half-Heusler HfPtGe (space group #216) | PBEsol | hole mass (harmonic mean over directions): 0.326 m_e | shear modulus (Hill average): 66.35 GPa | Young's modulus (Hill average): 175.7 GPa | elastic constant C11: 229.0 GPa | elastic constant C12: 135.2 GPa
ordered LiI₀.₇₅Cl₀.₂₅ (space group #221) | r2SCAN (remark: doubtful) | hole mass (harmonic mean over directions): 0.956 m_e
zincblende BeS (space group #216), at 9 GPa | r2SCAN+D3(BJ) | hole mass (harmonic mean over directions): 0.444 m_e
BN (space group F-43m), +1.2% uniaxial strain along [110] | WC | hole mass (harmonic mean over directions): 0.572 m_e
ScInAl₂N₄ (space group #99) | PBEsol (remark: doubtful) | hole mass (harmonic mean over directions): 0.545 m_e
Mg₂ZnO₃ (space group #139) | PBE | hole mass (harmonic mean over directions): 0.833 m_e
MgO (space group Fm-3m), at 4.5 GPa | PBE | hole mass (harmonic mean over directions): 0.858 m_e | shear modulus (Hill average): 131.1 GPa | Young's modulus (Hill average): 313.3 GPa | elastic constant C11: 316.7 GPa | elastic constant C12: 98.57 GPa [experiment: MgO (Fm-3m) at ambient pressure: Young's modulus = 305 GPa (polycrystal, fully dense); MgO (cubic, Fm-3m) at ambient pressure: C12 = 92 GPa (single crystal, 298 K); MgO (periclase, Fm-3m) at ambient pressure: shear modulus = 129.4 GPa (298 K, Voigt-Reuss-Hill average); MgO (rock salt, Fm-3m) at ambient pressure: C11 = 299 GPa (single crystal, 300 K, rectangular parallelepiped resonance)]
SrCaZnN2 (space group Cmcm) | optB88-vdW (remark: doubtful) | hole mass (harmonic mean over directions): 0.823 m_e
cubic BAs (space group F-43m), +2.4% biaxial strain in the (111) plane | r2SCAN | hole mass (harmonic mean over directions): 0.238 m_e | energy relative to the unstrained cell: 17.50 meV/atom | mean in-plane stress, positive in tension: 8.178 GPa
3C-SiC (space group #216), +1% biaxial strain in the (110) plane | GFN1-xTB (tight binding) | hole mass (harmonic mean over directions): 0.722 m_e | energy relative to the unstrained cell: 3.216 meV/atom | mean in-plane stress, positive in tension: 4.510 GPa [experiment: unstrained SiC (3C, F-43m): hole mass = 0.45 m_e]
LiN₃ (space group #166) | AM05 (remark: doubtful) | hole mass (harmonic mean over directions): 2.113 m_e
2H-SnS₂ (space group #164), +1% biaxial strain in the (0001) plane, other dimensions held | PBE+D3(BJ) | hole mass (harmonic mean over directions): 0.481 m_e | energy relative to the unstrained cell: 1.865 meV/atom | mean in-plane stress, positive in tension: 1.505 GPa
K₂PtBr₄ (space group #123), -2% biaxial strain in the (001) plane | r2SCAN (remark: doubtful) | hole mass (harmonic mean over directions): 3.396 m_e
KCuTe (space group #129) | LDA (remark: doubtful) | hole mass (harmonic mean over directions): 0.305 m_e
AlBNP (space group #156), +1% uniaxial strain along [11-20] | PBEsol | hole mass (harmonic mean over directions): 0.393 m_e | shear modulus (Hill average): 114.3 GPa | Young's modulus (Hill average): 279.1 GPa | energy relative to the unstrained cell: 1.178 meV/atom | uniaxial stress, positive in tension: 3.316 GPa
NaCl-type LiBr | LDA | hole mass (harmonic mean over directions): 0.993 m_e
wurtzite BP (space group #186), +1.6% biaxial strain in the (11-20) plane | SCAN | hole mass (harmonic mean over directions): 0.355 m_e | energy relative to the unstrained cell: 7.545 meV/atom | mean in-plane stress, positive in tension: 7.162 GPa
sphalerite (ZnS), +1.6% biaxial strain in the (001) plane | PBEsol | hole mass (harmonic mean over directions): 0.350 m_e | shear modulus (Hill average): 34.43 GPa | Young's modulus (Hill average): 89.69 GPa | energy relative to the unstrained cell: 2.222 meV/atom | Poisson's ratio (Hill average): 0.303 [experiment: unstrained ZnS (sphalerite, F-43m): shear modulus = 32.3 GPa (isotropic polycrystalline average), Poisson's ratio = 0.29 (CVD material); unstrained ZnS (zincblende, F-43m): hole mass = 0.59 m_e (300 K), Young's modulus = 75 GPa]
GaYN₂ (space group #115) | PBEsol | hole mass (harmonic mean over directions): 1.375 m_e | shear modulus (Hill average): 32.80 GPa | Young's modulus (Hill average): 91.15 GPa | elastic constant C11: 225.2 GPa | elastic constant C12: 69.03 GPa
otavite (CdCO₃) | PBEsol | hole mass (harmonic mean over directions): 1.642 m_e | shear modulus (Hill average): 35.04 GPa | Young's modulus (Hill average): 94.44 GPa | elastic constant C11: 189.5 GPa | elastic constant C12: 99.20 GPa
ZnO (space group #216) | PBEsol | hole mass (harmonic mean over directions): 0.346 m_e | shear modulus (Hill average): 38.86 GPa | Young's modulus (Hill average): 107.1 GPa | elastic constant C11: 171.9 GPa | elastic constant C12: 134.4 GPa [experiment: ZnO (P63mc): hole mass = 0.59 m_e (overall value), shear modulus = 44.3 GPa; ZnO (hexagonal, P63mc): Young's modulus = 122 GPa (293 K, polycrystal average from single-crystal data)]
BaCO₃ (space group #160), +1.5% uniaxial strain along [0001] | PBEsol (remark: doubtful) | hole mass (harmonic mean over directions): 2.448 m_e
ZnTe (space group F-43m), at 1.5 GPa | WC | hole mass (harmonic mean over directions): 0.186 m_e [experiment: ZnTe (F-43m) at ambient pressure: hole mass = 0.65 m_e (298 K)]
ordered GeS₀.₅Te₀.₅ (space group #160) | GLLB-SC (remark: doubtful) | hole mass (harmonic mean over directions): 0.231 m_e
delafossite AgInO₂, -0.5% biaxial strain in the (0001) plane | PBE (remark: doubtful: the gap is so narrow that the bands may be inverted) | hole mass (harmonic mean over directions): 0.950 m_e
KNbO₂ (space group #194) | PBEsol | hole mass (harmonic mean over directions): 0.522 m_e | shear modulus (Hill average): 97.09 GPa | Young's modulus (Hill average): 240.4 GPa | elastic constant C11: 322.0 GPa | elastic constant C12: 106.6 GPa
rutile SnO₂ (space group #136), +0.75% biaxial strain in the (001) plane | LDA (VWN) | hole mass (harmonic mean over directions): 1.398 m_e
HfSiC₂ (space group #156), -2.4% uniaxial strain along [1-100], other dimensions held | PBEsol (remark: doubtful) | hole mass (harmonic mean over directions): 0.682 m_e
NaNCO (space group R3m), +1.5% biaxial strain in the (0001) plane | mBJ | hole mass (harmonic mean over directions): 3.229 m_e
antiperovskite K₃OI, at 6 GPa | r2SCAN | hole mass (harmonic mean over directions): 1.198 m_e
RbO (space group #194) | PBEsol (remark: doubtful) | hole mass (harmonic mean over directions): 2.128 m_e
ordered Sc₀.₅Al₀.₅N (space group #115) | MS2 | hole mass (harmonic mean over directions): 1.978 m_e